Simulation summary

Task: estimate the SevenNet-l3i5+D3(BJ) (machine-learned potential) result for MgHg4Zn2Se7 [Imm2, No. 44].
Answer: bulk modulus B 51 GPa

Task: estimate the PET-MAD-S 1.6+D3(BJ) (machine-learned potential) result for CuC2N3 [Cmcm].
Answer: bulk modulus B 16 GPa

Q: What does rVV10 give for C20H8Cl2Mn2O8S2 [P-1]?
A: The bulk modulus B is 13 GPa.

Q: What does SevenNet-l3i5 (machine-learned potential) give for Ti5Mo2 [I4/mmm, No. 139] (remark: doubtful: it relaxed to a cell whose proportions differ from the given one's by over 8%)?
A: The bulk modulus B is 134 GPa.

Q: What does MACE-MPA-0 (machine-learned potential) give for Ag2CoAu9 [C2/m, No. 12]?
A: The bulk modulus B is 124 GPa.

Q: What does HSE06 give for Zr2Au2C [R-3m] (on the lattice of Ti2Au2C)?
A: The bulk modulus B is 273 GPa.

Q: What does PET-MAD-S 1.6 (machine-learned potential) give for HfTaNbWSi2 [Amm2, No. 38]?
A: The bulk modulus B is 181 GPa.

Task: estimate the PET-OMat-S (machine-learned potential) result for Rh3CuZn4 [Cmcm, No. 63].
Answer: bulk modulus B 156 GPa

Q: What does PET-MAD-S 1.6 (machine-learned potential) give for Nb10Pb7 [P-31m]?
A: The bulk modulus B is 111 GPa.

Q: What does EAM (force field) give for FeNiCu2 [I-4m2]?
A: The bulk modulus B is 132 GPa.

Task: estimate the PET-OMat-S (machine-learned potential) result for MnGe4S5 [I4, No. 79] (with the lattice vectors of MnGe4Se5).
Answer: bulk modulus B 14 GPa

Q: What does vdW-DF3-opt1 give for HgAsSb [P3m1, No. 156]?
A: The bulk modulus B is 31 GPa.

Task: estimate the PBEsol result for CaOF [C2/m].
Answer: bulk modulus B 94 GPa

Task: estimate the PET-OMat-S (machine-learned potential) result for Fe3Mn2 [I4/mmm, No. 139].
Answer: bulk modulus B 178 GPa
As measured, Fe3Mn2 (alloy, Fm-3m) has a bulk modulus of 123 GPa (293 K, ultrasonic pulse-echo overlap).

Task: estimate the PET-OMat-S (machine-learned potential) result for Y2VCo2 [Immm].
Answer: bulk modulus B 89 GPa

Q: What does r2SCAN give for TiFe4In [F-43m, No. 216] (remark: doubtful)?
A: The bulk modulus B is 122 GPa.